Computed values

r²SCAN predicts that MoVC2 (space group No. 194) has an elastic shear modulus of 229 GPa and a tensile modulus of 554 GPa.
PBEsol gives BiCa2SrN (space group No. 123) an elastic shear modulus of 46 GPa and a tensile modulus of 108 GPa.
r2SCAN+rVV10 gives Zn2P2S6 (space group No. 12) an elastic shear modulus of 21 GPa and a tensile modulus of 52 GPa.
r2SCAN+rVV10 predicts that BaKTeF (space group No. 129) has an elastic shear modulus of 14 GPa and a tensile modulus of 37 GPa.
r²SCAN gives Ti2Ni5Mg12O21 (space group No. 5) an elastic shear modulus of 114 GPa and a tensile modulus of 278 GPa.
r²SCAN predicts that W2C (space group No. 162) has an elastic shear modulus of 175 GPa and a tensile modulus of 451 GPa. In the lab, it shows a Young's modulus of 444 GPa (polycrystal, extrapolated to zero porosity from the density dependence).
r2SCAN+rVV10 predicts that Y3ThN4 (space group R-3m) has an elastic shear modulus of 112 GPa and a tensile modulus of 276 GPa.
r²SCAN predicts that Zr18Sc9K8O18N18 (space group No. 8) has an elastic shear modulus of 88 GPa and a tensile modulus of 221 GPa.
r²SCAN predicts that V3RhMg2O8 (space group No. 166) has an elastic shear modulus of 64 GPa and a tensile modulus of 172 GPa.
r²SCAN predicts that Pt2ReTa4 (space group No. 11) has an elastic shear modulus of 84 GPa and a tensile modulus of 226 GPa.
r2SCAN+D4 gives BiSbO2S (space group No. 14) an elastic shear modulus of 21 GPa and a tensile modulus of 52 GPa.
r2SCAN+rVV10 gives Mo2NbCuSe6 (space group No. 6) an elastic shear modulus of 38 GPa and a tensile modulus of 97 GPa.